1. Cu [Fm-3m]: r²SCAN bulk modulus 161 GPa; vs experimental value: bulk modulus = 131 GPa
2. 6H-zinc(II) sulfide: GGA-PBE atomic volume 20.2 Å³ per atom; vs experimental value: ZnS (4-layer polytype, P63mc): volume = 19.81 Å³/atom (diffraction)
3. hexagonal lanthanum oxysulphide: MACE-MPA-0 (machine-learned potential) lowest q = 0 optical phonon frequency ν_opt (minus sign if imaginary) 86.28 cm^-1
4. tantalum iridium tetratelluride (TaIrTe₄) [#31], +1% equibiaxial strain in (001): HSE (remark: doubtful: the step to a band edge, which was taken from another method's bands, may not hold here) calculated bandgap energy 0.00 eV